Simulation summary

Formula, Symmetry, Case, Theory, Remark, Result, expt.
SrCaAu2Zn, Imm2, -, PET-OMat-S (machine-learned potential), -, "shear modulus (VRH average) 20.68 GPa; Young's modulus (Voigt–Reuss–Hill average) 54.25 GPa; Poisson's ratio (Voigt–Reuss–Hill average) 0.312; polycrystalline longitudinal sound velocity 3.128 km/s; speed of sound (shear waves, polycrystal) 1.636 km/s; Debye temperature ΘD from the average sound velocity 185.8 K", -
rhombohedral Cd3BeS3Te, R3m, -, DFT (PBEsol), -, calculated VBM–CBM gap 1.12 eV, -
monoclinic CoGe2I6, C2/m, -, HSE06 hybrid DFT, -, calculated VBM–CBM gap 1.96 eV, -
rhombohedral Ge4SSeTe2, R3m, -, HSE06 hybrid DFT, -, calculated VBM–CBM gap 0.66 eV, -
rhombohedral Na2LaO6I, R-3, -1% biaxial strain parallel to (11-20), TASK, -, calculated VBM–CBM gap 3.90 eV, -
monoclinic Ba2SrMg2P4, C2/m, -, M06-SX, -, calculated lowest direct band-gap energy E_dir 0.980 eV, -
kesterite copper zinc germanium sulfide, I-4, -, PBE0-1/3, -, calculated lowest direct band-gap energy E_dir 3.391 eV, "band gap = 2.07 eV (300 K, optical transmission)"
K2Rb2SSe, P4mm, -, DFT (PBEsol), -, extinction coefficient k at 193 nm 0.996; zero-frequency electronic refractive index (directional average) 1.922, -
cubic Al4N3P, P-43m, under an applied pressure of 16 GPa, revPBE0, doubtful, calculated VBM–CBM gap 1.15 eV, -
Na2Ag2Cl3Br, P4/mmm, -, r2SCAN-L, -, cell volume per atom 22.3 Å³/atom, -
monoclinic Cs2Ag3H5, C2/m, at the lattice parameters of Cs2Na3H5, HSE06 hybrid DFT, -, calculated lowest direct band-gap energy E_dir 2.193 eV, -
tetragonal Mn2CdSi, P4/mmm, -, AM05, -, calculated VBM–CBM gap 0.00 eV, -
cubic Ag7In, Fm-3m, -, PET-MAD-S 1.6 (machine-learned potential), -, formation energy per atom 0.00 eV atom⁻¹, -
RbTl2TaO4, Cm, -, HSE06 hybrid DFT, -, calculated lowest direct band-gap energy E_dir 4.350 eV, -
B11 TiAg, -, -, EAM (force field), -, lowest q = 0 optical phonon frequency ν_opt (minus sign if imaginary) 84.35 cm^-1, -
hexagonal Be5Ti, P6/mmm, -, SevenNet-l3i5 (machine-learned potential), without LO-TO splitting, maximum zone-center phonon frequency (no LO-TO splitting) 761 cm^-1, -